With r2SCAN, we obtain for α-SrTa2O6 a volume per atom of 13.2 Å³/atom. Experiment gives it a volume of 13.12 Å³/atom (diffraction). With BSE on r2SCAN, we obtain for RbSr(CO3)F in P-6m2, #187 a carbon K-edge XANES linear dichroic signal of 26.60 Mb and an energy of the first C K-edge peak below the conduction band minimum (BSE) of 5.5 eV. Calculations on the (110) surface of Mg2ZnTe3 in Cmc21 with r2SCAN yield a surface formation energy of 0.30 J/m². Calculations on Mn6Zn2CN in P4/mmm, #123 with r2SCAN (remark: the magnetic order is undecided) yield a net magnetic moment μ of 0.58 μ_B/atom. With HSE06, we obtain for Tm2C2Te in C2/c (remark: 4f levels left out) a calculated band-gap energy of 0.00 eV. With r2SCAN, we obtain for SrTe3O8 in C2/c, #15 a mean linear thermal expansion coefficient at 300 K within the full quasi-harmonic approximation (r2SCAN) of 11.6 ×10⁻⁶ K⁻¹, a percentage of the positive CTE contribution offset by negative-Grüneisen modes at 300 K (r2SCAN) of 4 %, a minimum principal CTE α_min at 300 K (r2SCAN) of 8.2 ×10⁻⁶ K⁻¹ and a maximum directional CTE α_max (r2SCAN, 300 K) of 13.2 ×10⁻⁶ K⁻¹. With Boltzmann equation in r2SCAN+U, we obtain for Cu(BrO3)2 in P21, #4 a mean relative phonon linewidth at 300 K (r2SCAN+U) of 8.9 %. With r2SCAN+DMFT at 600 K with a fixed double counting, paramagnetic, from the conductivity under 0.5 eV, we obtain for Fe2Co3Ge in P-3m1, #164 an effective plasma frequency ωp from the DMFT optical spectral weight below 0.5 eV of 3.87 eV. With r2SCAN+rVV10, we obtain for AgAl3As2Te2 in C2, #5 a volume per atom of 26.2 Å³/atom. Calculations on Bi2OS2 in C2/m, #12 with r2SCAN+rVV10 yield a B0 of 32 GPa. With rev-vdW-DF2, we obtain for wurtzite-derived Zn2PN3 a calculated band-gap energy of 2.61 eV. When it is measured, the band gap is 3.7 eV (powder, diffuse reflectance). Calculations on TlCr2Te4 in C2/m, #12 with r2SCAN+rVV10 (remark: the magnetic order is undecided) yield a maximum atomic magnetic moment μ_max of 3.07 μB, a net magnetization of 0.30 T, an unsigned degree of spin polarisation at EF of 29 % and a lowest energy among non-FM spin configurations, referenced to FM of 1 meV per magnetic atom. With r2SCAN, we obtain for the (100) surface of YZrFe4 in F-43m a workfunction of 3.54 eV. With r2SCAN, we obtain for Rh2Au in P-3m1 a modulus of rigidity of 85 GPa and a Young's modulus E of 227 GPa. Calculations on Mg2SeS in P-4m2, #115 with HSE06 yield a BTE-calculated κ_latt in the direction of easiest heat flow at 300 K (DFT-HSE06) of 21.17 W m-1 K-1. With r2SCAN, from the optical spectrum, we obtain for Mg13Ir3 in R-3c, #167 a plasma frequency of the conduction electrons of 3.13 eV. Calculations on Fe4Ni5Zn in Pmmm, #47 with r2SCAN yield a heat of formation of -0.11 eV per atom. Calculations on CuBS2 in I-42d, #122 with a learned potential, at 300 K with vibrations, on a structure that the potential relaxed and DFT didn't yield a volume at 300 K from a machine-learned potential including vibrational effects of 14.20 Å³/atom. Calculations on a (1 2 1) slab of BaAg6O4 in Pnna, #52 with r2SCAN yield a surface formation energy of 0.71 J/m². With r2SCAN, we obtain for LaTa2Ir2 in I4/mmm, #139 a calculated density of 13.85 g cm⁻³, a formation energy ΔEcp relative to the most competing phases of -15 meV per atom, an energy of cohesion of 7.47 eV per atom and a DOS at the Fermi level of 0.64 per eV per atom. Calculations on CsNa6Hg4 in P4/mmm, #123 with r2SCAN yield a heat of formation of -0.16 eV per atom. Calculations on Mg2CdO3 in P-3m1, #164 with HSE06 yield a calculated smallest direct gap of 3.83 eV, a calculated band-gap energy (incl. SOC) of 3.67 eV, a calculated density of 5.49 g cm⁻³ and a formation energy ΔEcp relative to the most competing phases of 55 meV per atom. Calculations on AgZn2InS4 in I-4, #82 (carriers: electrons) with PBEsol, with HSE06's band energies yield a percentage of n-type resistivity due to acoustic-phonon scattering, rounded to the nearest 5% of 0.00 % and a m*_DOS (electrons, HSE06 bands) of 0.19 m₀. Calculations on wurtzite BeO with HSEsol yield a heat of formation of -2.95 eV per atom. Experimentally, it has a formation enthalpy of -609.6 kJ/mol (wurtzite, 298 K). Calculations on CdSb4O9 in P2/c, #13 with r2SCAN yield a lattice contribution to the thermal conductivity along a at 300 K (Boltzmann transport, r2SCAN functional) of 2.41 W m-1 K-1, a κph(300 K) parallel to b from the Peierls–Boltzmann equation at the r²SCAN level of 2.30 W m-1 K-1, a lattice contribution to the c-axis thermal conductivity at 300 K from Boltzmann transport theory at the r2SCAN level of 3.52 W m-1 K-1, a phonon MFP at 50% of cumulative κL at 300 K from the Boltzmann transport equation with r2SCAN of 42.8 nm, an isotopically pure average lattice thermal conductivity at 300 K (r2SCAN, BTE) of 2.76 W m-1 K-1 and a four-phonon contribution to the total scattering rate of heat-carrying phonons at 300 K (BTE, r2SCAN) of 7.5 %. With DD-r2SCANH with spin-orbit coupling, we obtain for LiScSeS in R3m a calculated band-gap energy of 2.32 eV. With r2SCAN, we obtain for TaAl5 in P4/nmm, #129 a hyperbolic bandwidth of 0.00 eV, a CIE 1976 a,b chroma of 1, a CIELAB lightness of 83, an a* (redness/greenness) of 1, a b* of -1 and a minimum plasma energy over polarizations of 2.70 eV. With r2SCAN, we obtain for HoPdGa2 in Cmcm (remark: 4f moments left out) a net magnetic moment μ of 0.00 μ_B/atom. Calculations on t-ZrO2 with r2SCAN yield a largest principal value of the r2SCAN BTE lattice thermal conductivity tensor at 300 K of 5.49 W m-1 K-1. With HSE06, we obtain for CaCd3O4 in Cmmm a heat of formation of -1.54 eV per atom. Calculations on Al6C3N2 in R-3m, #166 (temperature: 300) with r2SCAN yield a lattice contribution to the c-axis thermal conductivity at 300 K from Boltzmann transport theory at the r2SCAN level of 22.20 W m-1 K-1 and a relative increase in r²SCAN κ_lat at T = 300 K on removing phonon-isotope scattering of 0.12 %. Calculations on a (11-26) slab of Li3Sn4Se8 in R-3m, #166 with r2SCAN+rVV10 (remark: perhaps lowered by a distortion) yield a surface formation energy of 0.45 J/m².